[PBE+D3(BJ)] InLiP2O6 [#5]: volume = 12 Å³/atom
[vdW-DF-cx] GeSi9 [I-4m2]: hole mass (harmonic mean over directions) = 0.208 m_e
[PBE] PdSeS [Pca21], -1% biaxial strain in the (001) plane: density of states within about 0.4 eV of the Fermi level = 0.152 states/eV per atom
[HSEsol] InSbSTe2, sheet: calculated smallest direct gap = 1.078 eV
[PET-OMAD-S (machine-learned potential)] B2NP [#160], (0001)-plane biaxial strain: -0.8% (remark: without LO-TO splitting): top optical phonon = 998 cm-1
[rigid-ion Morse (force field)] tetragonal barium titanate, (110)-plane biaxial strain: +0.8%: volume = 13 Å³/atom; vs measured: unstrained BaTiO3 (P4mm): volume = 12.86 Å³/atom (diffraction)
[HSE06] Ge2ZrTiO6 [#38]: calculated band gap = 2.6 eV
[PET-OMat-S (machine-learned potential)] manganese chromite [#109] (remark: doubtful): lowest optical phonon at the zone centre (negative if imaginary) = 186.5 cm⁻¹
[PBE] SnGe2O6 [C222], at 5 GPa: lattice constant a = 5.440 Å, lattice constant b = 9.223 Å, lattice constant c = 6.249 Å, density = 3.813 g/cm³, mean distance to the nearest neighbour = 1.756 Å, shortest distance from Sn to its first shell of neighbours = 1.934 Å
[GLLB-SC] Cu4ICl3 [#215]: mean electron mass = 0.27 m_e
[LDA] SrLi9Co2 [#191]: net moment = 0.2 μB/atom
[r²SCAN] MgCoV2O7 [#5]: net moment = 0.0 μB/atom
[MS2] CuBiOTe [#129], (001)-plane biaxial strain: -1% (remark: doubtful): density of states within about 0.2 eV of the Fermi level = 0.081 states/eV per atom
[r²SCAN] NbSSe [#164], P-3m1 ordering, 10% unlike pairs (remark: doubtful: it includes the strain energy of another functional's geometry): energy relative to the P-6m2 order with 30% unlike pairs = -9.140 meV/atom
[PBE] NiHfF6 [#225]: bulk modulus = 86 GPa
[HSE06@PBE] In2AlP2Sb [#44], (100) biaxial strain, ε∥ = +1.5%, ε⊥ = 0: calculated smallest direct gap = 0.714 eV
[PBEsol] Ru4GeSi3 [#146], (0001)-plane biaxial strain: +1.5%: calculated band gap = 0.2 eV
[HSE06@PBE] germanium dioxide [#181]: calculated smallest direct gap = 5.252 eV; vs measured: GeO2 (rutile, P42/mnm): band gap = 4.6 eV (single crystal, spectroscopic ellipsometry)
[HSE06] CdZnBr4, ultrathin sheet: calculated smallest direct gap = 4.751 eV
[PET-OMat-S (machine-learned potential)] lead titanate [#38]: volume = 13 Å³/atom; vs measured: PbTiO3 (P4mm): volume = 12.67 Å³/atom (158 K, diffraction)
[rigid-ion Morse (force field)] Ba3SnTi2O9 [#123], at 4 gigapascals: volume = 13 Å³/atom
[LDA] In2PAs [P-4m2], at 2 GPa (remark: without LO-TO splitting): top optical phonon = 319 cm-1
[PBE+D4] InGa3Se4 [#156]: hole mass (harmonic mean over directions) = 0.182 m_e
[optB88-vdW] Ga4Te2SeS [#156]: volume = 28 Å³/atom